Simulation summary

[r²SCAN] GaPd₈Sb₂ [Immm]: computed Eg = 0.00 eV
[r²SCAN] IO₆Sc₂ [P4₂/mnm]: reflectivity at 450 nm = 22 %, reflectivity at 550 nm = 17 %, reflectivity at 633 nm = 15 %, reflectivity at 650 nm = 14 %
[r2SCAN shifted to the HSE06 gap] CuInHfSe3 [Cmcm]: n∞ = 3.36, high-frequency relative permittivity = 11.3, index of refraction n for 589 nm light = 3.91, birefringence in the long-wavelength limit = 0.193, birefringence at 589 nm = 0.620, lowest photon energy with direct absorption coefficient α_dir ≥ 1 μm⁻¹ = 1.24 eV
[r²SCAN] CaLaNiAu [Amm2]: size of the La NMR quadrupolar coupling CQ = 14.9 MHz, highest-frequency La NQR line = 2.86 MHz, principal component of the electric field gradient at the nickel site = -4.21 ×10²¹ V/m², EFG asymmetry parameter η at the Ni site = 0.96, size of the Ni NMR quadrupolar coupling CQ = 16.5 MHz, highest-frequency Ni NQR line = 9.42 MHz
[r²SCAN] Ag₂GeMgSr [Imm2]: CIELAB lightness L* = 77, CIE 1976 a* coordinate = -1, b* = -5, chroma in the CIE L*a*b* colour space = 5
[r2SCAN+rVV10] Ba₂Bi₅Pd₃ [Ibam]: ⟨q_Bader⟩(Ba) = 1.27 e, ⟨q_Bader⟩(Pd) = -0.64 e, ⟨q_Bader⟩(Bi) = -0.13 e
[r²SCAN] O₇Pr₃Re [Cmcm]: atomic volume = 14.4 A^3/atom; vs experimental value: volume 14.09 Å³/atom (diffraction)
[r2SCAN+U+rVV10] Cl₆CoCs₂Hg [Fm3̄m]: magnetization M = 0.00 μ_B/atom